We ran LDA on SnGe$_{2}$Se$_{3}$ in I4/mmm, no. 139 and found that its average volume per atom is 22.7 Å³ per atom.

When ordered Ba$_{0.5}$Sr$_{0.5}$Pd$_{2}$Sb$_{2}$ in C2/m, no. 12 is calculated with PET-OMAD-S (machine-learned potential), the average volume per atom is 23.7 Å³ per atom.

We ran PET-OMAD-S (machine-learned potential) on Sb$_{2}$PAs in P$\bar{4}$m2, no. 115 and found that its average volume per atom is 28.4 Å³ per atom.

We ran GFN1-xTB (tight binding) on NbSSe in P$\bar{3}$m1, no. 164 and found that its average volume per atom is 17.1 Å³ per atom.

When Ti$_{3}$Mo$_{3}$Co$_{7}$ in R3m, no. 160 is calculated with PET-OMat-S (machine-learned potential), the average volume per atom is 12.7 Å³ per atom.

We ran SCAN on cubic Ag$_{2}$O in Pn$\bar{3}$m, no. 224 (-0.5% isotropic strain within the (001) plane) and found that its average volume per atom is 17.7 Å³ per atom. Experimentally, unstrained Ag2O (Pn-3m) has a volume of 17.50 Å³/atom (diffraction).

When ordered AlP$_{0.25}$As$_{0.5}$Sb$_{0.25}$ in Aem2, no. 39 is calculated with PET-MAD-S 1.6+D3(BJ) (machine-learned potential), the average volume per atom is 23.5 Å³ per atom.

We ran r2SCAN on LaNiZn in P$\bar{6}$2m, no. 189 and found that its average volume per atom is 19.7 Å³ per atom.

We ran r2SCAN on TiRuO$_{3}$ in R3c, no. 161 (-1% isotropic strain within the (0001) plane) and found that its average volume per atom is 10.2 Å³ per atom.

When W2MoO9 in Cmmm (-1% uniaxial strain along [100]) is calculated with PET-OMat-S (machine-learned potential), the average volume per atom is 15.4 Å³ per atom.

We ran r²SCAN+rVV10 on Pb$_{2}$Si$_{4}$CGe$_{5}$ in P3m1, no. 156 (pressurized to 4.5 GPa) and found that its average volume per atom is 20.0 Å³ per atom.

We ran r2SCAN on orthorhombic CrB (under uniaxial strain of +1% in the [010] direction) and found that its average volume per atom is 8.3 Å³ per atom. In experiments on unstrained CrB (Cmcm), the volume is 8.50 Å³/atom (diffraction).